- MgTaO(PO4)F2 (Cmce): HSE calculated band gap Eg 5.37 eV
- GePbS₃ (No. 4): DD-r2SCANH with spin-orbit coupling calculated band gap Eg 2.91 eV [measured: GePbS3 (monoclinic, P21/c): band gap = 2.57 eV]
- MgPo₂SbY₂ (No. 164): r2SCAN+rVV10 calculated band gap Eg 0.00 eV
- H₇PSi₇ (No. 1): r2SCAN+rVV10 calculated band gap Eg 2.18 eV
- CuHgIS (No. 33): HSE calculated band gap Eg 1.75 eV
- CsAlH4 (I41/amd): HSE calculated band gap Eg 5.40 eV
- CsP₂Pd₂ (No. 139): GGA-PBEsol calculated band gap Eg 0.00 eV
- barium calcium tungstate (Ba₂CaWO₆) (No. 87): r²SCAN calculated band gap Eg 3.34 eV [measured: optical gap = 3.6 eV (at room temperature, from the onset of optical absorption)]